Computed values

Al5 Ni2 Ta1 (space group I4/mmm, #139) by r2SCAN => atomic volume 13.7 Å³ per atom
V3GaC (space group Pnma) by r2SCAN => atomic volume 12.2 Å³ per atom
Ta3SiN4 (space group Pm-3m) by r2SCAN => atomic volume 10.6 Å³ per atom
Ga1 Nb1 Ti2 (space group Cmcm, #63) by r2SCAN => atomic volume 16.4 Å³ per atom
Be1 Cd1 S2 (space group Pna21, #33) by r2SCAN => atomic volume 19.1 Å³ per atom
Ge1 N2 Sc3 (space group P63/mmc, #194) by r2SCAN => atomic volume 14.0 Å³ per atom
Y3Zr2N4 (space group P-3m1) by r²SCAN+rVV10 => atomic volume 15.1 Å³ per atom
B4 Nb1 Ti2 (space group Imm2, #44) by r2SCAN => atomic volume 9.9 Å³ per atom
Cd1 La2 O4 (space group Pnma, #62) by r2SCAN => atomic volume 18.4 Å³ per atom
Ge1 Y2 (space group Cmcm, #63) by r2SCAN => atomic volume 26.6 Å³ per atom
Mg2 S3 Zn1 (space group Cmc21, #36) by r²SCAN+rVV10 => atomic volume 21.4 Å³ per atom
AlB2-type VB2 (space group P6/mmm) by r2SCAN => atomic volume 7.8 Å³ per atom; vs measured: volume 7.93 Å³/atom (295 K, diffraction)
Ti3N2 (space group R-3c) by r2SCAN => atomic volume 11.1 Å³ per atom
Ag1 Hf1 Nb1 (space group P4/nmm, #129) by r2SCAN => atomic volume 18.8 Å³ per atom
Ga1 Sc4 Te3 (space group P2/c, #13) by r²SCAN+rVV10 => atomic volume 24.4 Å³ per atom
Dy3 Hg3 Pd2 (space group P-62m, #189) by r2SCAN => atomic volume 22.5 Å³ per atom